Simulation summary

NbRuN [P4/nmm] by PET-OMat-S (machine-learned potential) → heat of formation -0.56 eV atom⁻¹
Ti2AlN [P63/mmc], -1.2% biaxial strain in the (0001) plane by r²SCAN → DOS within ~0.2 eV of EF 0.444 states/eV per atom, strain energy 4.288 meV/atom, mean in-plane stress (negative in compression) -4.463 GPa
TaV2N3 [P-6m2] by GGA-PBEsol → lowest zone-centre optic mode frequency (negative when imaginary) 178.8 cm-1
TiPdSi [P4/nmm] by PW91 (remark: doubtful: it includes the strain energy of another functional's geometry) → heat of formation -0.37 eV atom⁻¹
Pb2MgWO6 [Fm-3m] by r²SCAN → hole effective mass mh* harmonically averaged over directions 0.489 m₀
fluorite-type niobium dihydride [Fm-3m] by GGA-PBE → cell volume per atom 8.0 Å³/atom; vs experimental value: volume = 7.92 Å³/atom (diffraction)
ordered Na0.75Li0.25I [Pm-3m] by PBE+D3 → calculated electronic band gap 3.98 eV
alpha-MoB2 [P6/mmm], at 10 GPa by LDA → lowest zone-centre optic mode frequency (negative when imaginary) 318.2 cm-1
Al3Pt [Pm-3n] by PET-OMAD-S (machine-learned potential) (remark: without LO-TO splitting) → highest Γ-point phonon frequency 523 cm-1
CsLaS2 [R-3m] by TASK → electron band mass 0.67 m₀
body-centered cubic sodium, +3.38% shear strain between [110] and [001] by r²SCAN → calculated electronic band gap 0.00 eV; vs experimental value: unstrained Na (bcc, Im-3m): band gap = 0 eV (a metal, no gap)
B19 MoIr [Pmma] by GGA-PBEsol (remark: doubtful: the average over energy may be far from the value at the Fermi level itself, and can even change the other way) → DOS within ~0.2 eV of EF 0.668 states/eV per atom